* AgAl₃ (Pm-3m): TPSS volume 16.6 Å³/atom
* L12 NbIr₃: PBE volume 15.0 Å³/atom; vs experiment: volume 14.72 Å³/atom (diffraction)
* B4P3N (P-43m): PET-OMat-S (machine-learned potential) volume 10.2 Å³/atom
* tetragonal platinum monosulfide, under an applied pressure of 4 GPa: r²SCAN volume 18.2 Å³/atom; vs experiment: PtS (P42/mmc) at ambient pressure: volume 18.36 Å³/atom (diffraction)
* AgSn₃ (P-3m1): r²SCAN volume 24.7 Å³/atom
* BeZnS₂ (P3m1), biaxially strained by +3% in the (0001) plane: PET-MAD-S 1.6 (machine-learned potential) volume 17.8 Å³/atom
* hexagonal zinc(II) sulfide, biaxially strained by -0.8% in the (0001) plane: PBE volume 20.0 Å³/atom; vs experiment: unstrained ZnS (P63mc): volume 19.81 Å³/atom (diffraction)
* Li3Sb (Fm-3m): RPBE volume 18.2 Å³/atom; vs experiment: volume 17.64 Å³/atom (diffraction)